Computed values

TiWO4 (Cmmm)
functional: DFT-PBE
volume: 11.1 Å^3/atom

GaBNAs (P-6m2)
functional: PET-MAD-S 1.6+D3(BJ) (machine-learned potential)
volume: 17.5 Å^3/atom

CsBSe3 (P21/c), -2% uniaxial strain along [010]
functional: MACE-MPA-0+D3(BJ) (machine-learned potential)
volume: 28.1 Å^3/atom
experiment: unstrained CsBSe3 (P21/c): volume 28.56 Å³/atom (diffraction)

Ni5Ir3Ge2Si6 (Pm)
functional: PET-OMat-S (machine-learned potential)
volume: 13.6 Å^3/atom

villiaumite (sodium fluoride)
functional: DFT-PBE
volume: 12.9 Å^3/atom
experiment: volume 12.49 Å³/atom (341 K, diffraction)

InTlNP (R3m), at 1.5 GPa
functional: DFT-PBEsol
volume: 20.5 Å^3/atom

ordered Cd0.5Zn0.5Al2O4 (F-43m)
functional: vdW-DF-cx
volume: 10.2 Å^3/atom

ReW3S2Se6 (Pm), +0.5% (001) biaxial strain
functional: GFN1-xTB (tight binding)
volume: 18.4 Å^3/atom

FePt3 (C2/m)
functional: EAM (force field)
volume: 13.9 Å^3/atom
experiment: FePt3 (Pm-3m): volume 14.42 Å³/atom (diffraction)

MnCdLi2F7 (Imma)
functional: PBE+U
volume: 13.6 Å^3/atom

Bi2AlTlHf (P-4m2)
functional: DFT-PBE
volume: 33.1 Å^3/atom

ordered Ta0.5Nb0.5Re (C2/m)
functional: DFT-PBEsol
volume: 15.9 Å^3/atom

Ta2ZrSi2Ge (Cmmm), at 15 GPa
functional: DFT-PBE
volume: 15.6 Å^3/atom

NbYC2 (R-3m)
functional: DFT (LDA)
volume: 12.6 Å^3/atom

CuSbOSe (R3m), at 2 GPa
functional: DFT-PBEsol
volume: 17.6 Å^3/atom

Hf2N2S (Immm)
functional: DFT-PBEsol
volume: 16.2 Å^3/atom